DFT results

Compound  Space group  System  Theory  V/N [Å^3/atom]  measured
tetragonal HfV2Al4  I4/mmm  -  PET-OMAD-S (machine-learned potential)  15.4  -
monoclinic Ag2ZnSiS3Se  Cm  -  HSE06 hybrid DFT  21.8  -
rock-salt cadmium sulfide  -  -  r2SCAN+D4  20.0  CdS (F-43m): volume 24.81 Å³/atom (diffraction)
Rb2NaZnF6  Fm-3m  -  rMS-RPBEl  16.9  -
zinc-blende boron phosphide  -  uniaxial strain ε = +2% along [110]  DFT-LDA  11.7  unstrained BP (F-43m): volume 11.68 Å³/atom (diffraction)
monoclinic CuCd2InSe4  Cm  -  HISS  26.5  -
monoclinic Fr2K4I4BrCl  Cm  -  TM  43.7  -
rhombohedral Sn5SSe3Te  R3m  uniaxial strain ε = +1.5% along [0001]  HISS  28.6  -